{"compound": "GeSi9", "space_group": "Cm", "system": "neutral Si vacancy (site 1 of 9), 30-atom cell, Ge-rich", "method": "SevenNet-0 (machine-learned potential)", "formation enthalpy [eV]": 1.4}
{"compound": "Cd2PI", "space_group": "R3m", "method": "PET-MAD-S 1.6 (machine-learned potential)", "C44 [GPa]": 5.13}
{"compound": "tetrataenite (FeNi)", "system": "(1 1 0) face, film thickness 3.5 Å", "method": "WC", "remark": "doubtful: it includes the strain energy of another functional's geometry", "surface formation energy [J m-2]": 2.7}
{"compound": "antiperovskite Ca3NBi", "space_group": "Pm-3m", "method": "PBE", "length of lattice vector a [Å]": 4.916, "D_calc [g cm⁻³]": 4.796, "mean distance to the closest neighbouring atom [Å]": 2.662, "mean Bi–neighbor distance (12 nearest neighbors) [Å]": 3.476, "measured": "a = 4.888 Å (cubic Pm3m anti-perovskite, 305 K)"}
{"compound": "TiSiO4", "space_group": "I41md", "method": "vdW-DF2", "reciprocal of the direction-averaged inverse hole effective mass [m_e]": 1.615}
{"compound": "NbC", "space_group": "Immm", "method": "PET-MAD-S 1.6 (machine-learned potential)", "average volume per atom [Å3/atom]": 11, "measured": "NbC (Fm-3m): volume = 11.16 Å³/atom (diffraction)"}
{"compound": "WZ AlAs", "system": "(11-20) face, film thickness 4.0 Å", "method": "HSE06", "valence band maximum below the vacuum level [eV]": 6.2, "measured": "AlAs (F-43m): ionisation energy = 6 eV"}
{"compound": "alpha-quartz GeO2", "space_group": "P3_121", "system": "(0001) face, film thickness 9.4 Å", "method": "HSE06@PBE", "calculated energy gap [eV]": 4.9, "measured": "bulk GeO2 (hexagonal, quartz type, P3121): band gap = 6.6 eV"}
{"compound": "WNbS4", "space_group": "P-6m2", "system": "Cl atom occupying a S lattice site (next to 3 W), 1 in every 16 substituted", "method": "PBE+D3(BJ)", "substitutional energy [eV]": 0.8}
{"compound": "hcp Al", "system": "substitutional Mn dopant, 1 in every 48 substituted", "method": "LDA", "remark": "doubtful: it includes the strain energy of another functional's geometry", "substitutional energy [eV]": 0.1}
{"compound": "GeCu2O4", "space_group": "I-42m", "method": "MACE-MPA-0 (machine-learned potential)", "bulk modulus B0 [GPa]": 86}
{"compound": "Sn2GeSi3N8", "space_group": "C2", "system": "neutral Ge antisite on the Si site (site 1 of 2), 28-atom simulation cell, with respect to the elemental phases", "method": "PBE", "formation enthalpy [eV]": 2.4}